First-principles data

Compound  Symmetry  Case  Functional  Remark  Result  experiment
dhcp Co  -  -  LDA  -  density of states N(E) averaged over approximately EF ± 0.2 eV 0.981 states/eV per atom; average Fermi velocity 3.055 10⁵ m/s; spin polarization near EF -64.12 %; largest local magnetic moment (spin contribution) 1.640 μ_B  Co (phase not stated): ordered moment 1.71 μB (for Co, spin moment, 3d plus 4s, neutron diffraction)
TiHfCN  P4/mmm, No. 123  -  r²SCAN  -  density of states N(E) averaged over approximately EF ± 0.2 eV 0.288 states/eV per atom; average Fermi velocity 6.855 10⁵ m/s  -
rock-salt LaTe (110)  -  film 13.6 angstroms in thickness  r²SCAN  -  average nearest-neighbor distance ⟨dNN⟩ 3.185 Å; vertical distance between the film's topmost and bottommost nuclei 11.73 Å; min. internuclear distance 3.088 Å  -
Ga2AlP3  Imm2  (100) surface, 3.9 Å film  PBEsol  -  γ_surf 0.7 J m⁻²  -
GeSi₂N₄  Pm, No. 6  -  LAK  doubtful: it includes the strain energy of another functional's geometry  ΔEf -0.9 eV/atom  -
Ta₂VSi₃C₆  P3m1, No. 156  N dopant on a C site (N_C) (next to 3 Si and 1 V), dopant: N, 16.7%  AM05  -  density of states N(E) averaged over approximately EF ± 0.4 eV 0.422 states/eV per atom; spin polarization near EF 12.98 %; total magnetic moment per cell 0.438 μ_B; largest local magnetic moment (spin contribution) 0.338 μ_B  -
P  -  substitutional Ge atom (Ge_P) in a sheet, 1/32 substitution  LDA  doubtful: it includes the strain energy of another functional's geometry  substitution energy E_sub 1.3 eV  -
vanadium germanide (VGe₂)  P6₂22, No. 180  -  r²SCAN  -  density of states N(E) averaged over approximately EF ± 0.2 eV 0.601 states/eV per atom  -
ordered Mg₀.₇₅Zn₀.₂₅F₂  Pmmm, No. 47  -  HSE06  -  computed maximum gap around the Fermi energy 7.796 eV; computed HOMO-LUMO energy gap ΔEHL 7.796 eV  -
In₂AlP₂As (010)  Cm, No. 8  film 8.2 angstroms in thickness  r²SCAN  -  γ_surf 0.7 J m⁻²  -
sodium zinc phosphide (NaZnP)  P4/nmm, No. 129  (100)-oriented surface, film 6.0 angstroms in thickness  PBEsol  -  γ_surf 0.7 J m⁻²  -
ordered Ge₀.₃₇₅Si₀.₆₂₅  P3m1, No. 156  neutral Ge self-interstitial (Geᵢ), supercell of 32 atoms  LDA  -  computed HOMO-LUMO energy gap ΔEHL 0.000 eV  -
scandium indium oxide (ScInO₃)  R-3, No. 148  (0001)-oriented surface, film 4.7 angstroms in thickness  RPBE  -  electron affinity χ 2.7 eV  -
CuPt-ordered InAlP2  R3m  Mg substituting for In, 1 in 7  AM05  -  computed maximum gap around the Fermi energy 1.340 eV; computed HOMO-LUMO energy gap ΔEHL 0.000 eV  Al0.5In0.5P (alloy, F-43m): smallest direct gap 2.61 eV (film, 6e+17 carriers per cm³, p-type cladding layer in laser structure, photoreflectance)
In2GaAlAs2P2  P1  neutral Al vacancy (next to 4 P), 32-atom cell  PBEsol  -  mean outward relaxation of the nearest neighbours around the defect -0.112 Å; max. displacement of host atoms 0.338 Å  -
nickel oxide (NiO)  -  2D sheet  PBEsol  -  computed band gap Eg 0.0 eV  -
ordered W₀.₅Mo₀.₅Se₂  P-6m2, No. 187  -  HSE06@PBE  -  computed maximum gap around the Fermi energy 1.361 eV; computed HOMO-LUMO energy gap ΔEHL 1.361 eV  W0.5Mo0.5Se2 (monolayer, P63/mmc): optical gap 1.65 eV (monolayer, 12 K, photoluminescence)
ordered Ge₀.₅SiSn₀.₅C (11-20)  P3m1, No. 156  film 7.0 angstroms in thickness  PBE+D3(BJ)  doubtful: it includes the strain energy of another functional's geometry  γ_surf 1.2 J m⁻²  -
ScIn₂Ga₃Al₆P₁₂  P1, No. 1  -  PET-OMat-S (machine-learned potential)  -  volume per atom 22 Å³/atom  -
cristobalite-like GeSe₂ (110)  I-42d, No. 122  film 14.3 angstroms in thickness  HSE06@PBE  -  computed min. direct gap 2.316 eV  bulk GeSe2 (P21/c): band gap 2.5 eV (crystalline)
Re2N  P63/mmc  -  PBEsol  -  density of states N(E) averaged over approximately EF ± 0.4 eV 0.389 states/eV per atom  -
Ba3SrNb2O9  P-3m1  Ti substituting for Nb, 1 in 4  PBE  doubtful: the moment doesn't fit the electron count, so bands are partly filled on this k-mesh  total magnetic moment per cell 0.898 μ_B; largest local magnetic moment (spin contribution) 0.129 μ_B  -
rock-salt ZrN  Fm-3m  neutral Zr vacancy, 54-atom cell, N-rich  LDA  doubtful: it includes the strain energy of another functional's geometry  formation energy -0.4 eV  -
sinoite (Si₂N₂O)  -  (110)-oriented surface, film 4.7 angstroms in thickness  r²SCAN  -  electron affinity χ 3.0 eV  -